PBE predicts that CuAu-ordered Ga2PAs (P-4m2) has an effective mass of electrons of 0.05 m₀.

PBEsol predicts that AuCu3-type ScIn3 (Pm-3m) has a cell volume per atom of 22.0 A^3/atom. When it is measured, the volume is 22.18 Å³/atom (diffraction).

PBEsol predicts that CrMoN2 (P-3m1) (P-3m1 ordering, 25% unlike pairs) (remark: doubtful: the cells may differ in a second way, such as a distortion that only some of them made, so their differences needn't come from the stated change) has a cell volume per atom of 8.9 A^3/atom.

PBE predicts that YSc3In3N7 (I4mm) (+1.8% shear strain between [110] and [001]) has a mean nearest-neighbour (NN) spacing of 2.275 Å, a minimum first-shell coordination distance d_min of In of 2.313 Å and a d_max from In to its first coordination shell of 2.365 Å.